{"compound": "Ca3InSb3", "space_group": "#62", "method": "hybrid DFT (HSE06)", "calculated least direct gap [eV]": 0.61, "calculated band gap with spin-orbit coupling [eV]": 0.42, "calculated least direct gap with spin-orbit coupling [eV]": 0.42}
{"compound": "Ta9O21(PO4)", "space_group": "#82", "method": "hybrid DFT (HSE06)", "calculated least direct gap [eV]": 4.44, "calculated band gap with spin-orbit coupling [eV]": 4.33, "calculated least direct gap with spin-orbit coupling [eV]": 4.42}
{"compound": "Cs3AuCl2", "space_group": "#71", "method": "hybrid DFT (HSE06)", "calculated least direct gap [eV]": 3.73, "calculated band gap with spin-orbit coupling [eV]": 3.64, "calculated least direct gap with spin-orbit coupling [eV]": 3.64}
{"compound": "RhAsS", "space_group": "#31", "method": "hybrid DFT (HSE06)", "calculated least direct gap [eV]": 1.79, "calculated band gap with spin-orbit coupling [eV]": 0.77, "experimental value": "RhAsS (phase not stated): band gap 1.2 eV"}
{"compound": "Rb2CaCd2O4", "space_group": "C2/m", "method": "hybrid DFT (HSE06)", "calculated least direct gap [eV]": 2.60, "calculated band gap with spin-orbit coupling [eV]": 2.54}
{"compound": "strontium nitride iodide", "space_group": "#194", "method": "hybrid DFT (HSE06)", "calculated least direct gap [eV]": 2.97, "calculated band gap with spin-orbit coupling [eV]": 2.82, "calculated least direct gap with spin-orbit coupling [eV]": 2.95}
{"compound": "CsSrTmBr6", "space_group": "#149", "method": "hybrid DFT (HSE06)", "remark": "4f levels left out", "calculated least direct gap [eV]": 6.11}
{"compound": "Rb2NaOBr", "space_group": "#123", "method": "hybrid DFT (HSE06)", "calculated least direct gap [eV]": 2.25, "calculated band gap with spin-orbit coupling [eV]": 2.24}
{"compound": "NaBiNiO4", "space_group": "#74", "method": "hybrid DFT (HSE06)", "calculated least direct gap [eV]": 1.72, "calculated band gap with spin-orbit coupling [eV]": 1.75}
{"compound": "Na3La2TiS6", "space_group": "#12", "method": "DFT (r2SCAN)", "calculated least direct gap [eV]": 0.74}
{"compound": "Pr(SO4)Cl", "space_group": "#14", "method": "hybrid DFT (HSE06)", "remark": "4f levels left out", "calculated least direct gap [eV]": 6.27}
{"compound": "CeTm3S6", "space_group": "P21/m", "method": "hybrid DFT (HSE06)", "remark": "4f levels left out", "calculated least direct gap [eV]": 1.81}
{"compound": "MnF6", "space_group": "#2", "method": "r2SCAN+U+rVV10", "calculated least direct gap [eV]": 0.52}
{"compound": "ZnIrAsO6", "space_group": "#163", "method": "hybrid DFT (HSE06)", "calculated least direct gap [eV]": 0.32}
{"compound": "C14H16N2O3", "space_group": "#2", "method": "hybrid DFT (HSE06)", "calculated least direct gap [eV]": 3.40, "calculated band gap with spin-orbit coupling [eV]": 3.38}
{"compound": "Bi2MnS4", "space_group": "Fd-3m", "method": "r2SCAN+rVV10", "calculated least direct gap [eV]": 2.13, "calculated band gap with spin-orbit coupling [eV]": 1.45}
{"compound": "C9H18AgClN6S3", "space_group": "#161", "method": "r2SCAN+rVV10", "calculated least direct gap [eV]": 3.53}
{"compound": "Ac2MgCoO6", "space_group": "#225", "method": "r2SCAN+U", "calculated least direct gap [eV]": 1.84, "calculated band gap with spin-orbit coupling [eV]": 1.71}
{"compound": "RbMgPO4", "space_group": "Pna21", "method": "hybrid DFT (HSE06)", "calculated least direct gap [eV]": 6.29, "calculated band gap with spin-orbit coupling [eV]": 6.29}
{"compound": "GdRuO3", "space_group": "#62", "method": "hybrid DFT (HSE06)", "calculated least direct gap [eV]": 1.79}
{"compound": "K2SnI2Cl2", "space_group": "#12", "method": "hybrid DFT (HSE06)", "calculated least direct gap [eV]": 3.08, "calculated band gap with spin-orbit coupling [eV]": 2.82, "calculated least direct gap with spin-orbit coupling [eV]": 2.96}
{"compound": "YVO2(SeO3)2", "space_group": "#39", "method": "hybrid DFT (HSE06)", "calculated least direct gap [eV]": 2.59, "calculated band gap with spin-orbit coupling [eV]": 2.57, "experimental value": "band gap 2.7 eV (powder, UV-vis diffuse reflectance)"}
{"compound": "C14H14O3", "space_group": "P21", "method": "r2SCAN+rVV10", "calculated least direct gap [eV]": 3.18}
{"compound": "Fr2PbBr2Cl2", "space_group": "#139", "method": "hybrid DFT (HSE06)", "calculated least direct gap [eV]": 3.25, "calculated band gap with spin-orbit coupling [eV]": 2.33, "calculated least direct gap with spin-orbit coupling [eV]": 2.33}
{"compound": "Na2Pb3US6", "space_group": "#12", "method": "r2SCAN+rVV10", "calculated least direct gap [eV]": 1.03, "calculated band gap with spin-orbit coupling [eV]": 0.77}
{"compound": "TlMoF6", "space_group": "#12", "method": "hybrid DFT (HSE06)", "calculated least direct gap [eV]": 2.06}
{"compound": "LaAcMgO4", "space_group": "#63", "method": "hybrid DFT (HSE06)", "calculated least direct gap [eV]": 3.95, "calculated band gap with spin-orbit coupling [eV]": 3.74, "calculated least direct gap with spin-orbit coupling [eV]": 3.81}
{"compound": "C6H12CaMnO12", "space_group": "#15", "method": "hybrid DFT (HSE06)", "calculated least direct gap [eV]": 4.54}
{"compound": "CsHoMgCl6", "space_group": "#149", "method": "hybrid DFT (HSE06)", "remark": "4f levels left out", "calculated least direct gap [eV]": 6.83}
{"compound": "Mg3CdTe4", "space_group": "P-43m", "method": "GW (G₀W₀@r2SCAN)", "calculated least direct gap [eV]": 3.39, "quasiparticle weight at valence top": 0.78, "quasiparticle weight at conduction bottom": 0.81, "calculated band gap with spin-orbit coupling [eV]": 3.14, "calculated least direct gap with spin-orbit coupling [eV]": 3.14, "experimental value": "Mg3CdTe4 (alloy, F-43m): band gap 2.8 eV (film)"}
{"compound": "Rb3AgF7", "space_group": "#127", "method": "hybrid DFT (HSE06)", "calculated least direct gap [eV]": 1.24}
{"compound": "C14H20ClN", "space_group": "#4", "method": "hybrid DFT (HSE06)", "calculated least direct gap [eV]": 5.20, "calculated band gap with spin-orbit coupling [eV]": 5.14}